La3AlC (Pm-3m) by OFR2 → volume 28 Å³/atom
CsK₄H₅ (C2/m) by LDA → volume 22 Å³/atom
LiTlS (P3m1) by r2SCAN → volume 24 Å³/atom
PtNi3 (R-3m) by PET-OMat-S (machine-learned potential) → volume 12 Å³/atom
Ag₂CdI₄ (silver cadmium iodide) (I4̄2m), biaxial ε∥ = +1.2%, (100) plane by vdW-DF-cx → volume 35 Å³/atom
TiAg₂ (Cmcm) by PET-OMat-S (machine-learned potential) (remark: not the ground state) → volume 17 Å³/atom
MgLuCu₂ (Fm3̄m) by LDA → volume 16 Å³/atom
Ta₄ZrVN₆ (P6̄) by MACE-MPA-0 (machine-learned potential) → volume 11 Å³/atom
AuGeAs (R3m) by PBEsol → volume 24 Å³/atom
Cs2MoOBr5 (I4mm) by PBEsol → volume 33 Å³/atom
Mg₂PtZn (P4/mmm) by r2SCAN → volume 16 Å³/atom
NaCaLuH₆ (P6̄) by r2SCAN+rVV10 → volume 11 Å³/atom
ScZn2Sb (I4/mmm) by mBEEF → volume 19 Å³/atom
CaMgAgAuZn (C2221) by r2SCAN → volume 21 Å³/atom
Ti₂NbB₂ (P4/mbm) by PET-MAD-S 1.6 (machine-learned potential) → volume 12 Å³/atom
K₂NaInI₄ (P2/m), uniaxial [010] strain of +0.75% by PET-OMAD-S (machine-learned potential) → volume 40 Å³/atom
TiHfTaGe6 (P2) by MACE-MPA-0 (machine-learned potential) → volume 17 Å³/atom
Cu₄ZrS₄ (I4̄2m), biaxial ε∥ = +0.8%, (110) plane by r2SCAN → volume 19 Å³/atom
Sc₂AlN₃ (Immm), at 10 GPa by PBEsol0 → volume 10 Å³/atom
In5Al2Sb7 (R3m) by PBEsol → volume 33 Å³/atom
LaScNi2Sn2 (P-3m1) by r2SCAN → volume 21 Å³/atom
Cu₃O (P3̄1m) by SevenNet-l3i5 (machine-learned potential) (remark: doubtful: it relaxed to a cell whose proportions differ from the given one's by over 8%) → volume 11 Å³/atom
TiAl₂ (P6₃/mmc) by HSEsol+SOC → volume 15 Å³/atom; vs measured: TiAl2 (Cmmm): volume 16.09 Å³/atom (diffraction)
BaSn₂Te₃ (P3̄m1) by r2SCAN → volume 36 Å³/atom
GaB₂As₃ (Imm2) by MACE-MPA-0 (machine-learned potential) → volume 16 Å³/atom
TaAu₅ (C2/m) by HSE06 → volume 18 Å³/atom
CuAg (P6̄m2) by EAM (force field) → volume 15 Å³/atom
Ta₂NbRu₆Pt₃ (C2/m), at 4 GPa by HSE06 → volume 14 Å³/atom
CdGe2I6 (C2/m) by SCAN+rVV10 → volume 36 Å³/atom
Ag4CuGaAs (P4/mmm) by r2SCAN → volume 17 Å³/atom
ZrTiS₄ (P2/m) by r2SCAN+D3(BJ) → volume 21 Å³/atom
MgAcSnBr (R-3m) by SevenNet-0+D3(BJ) (machine-learned potential) → volume 31 Å³/atom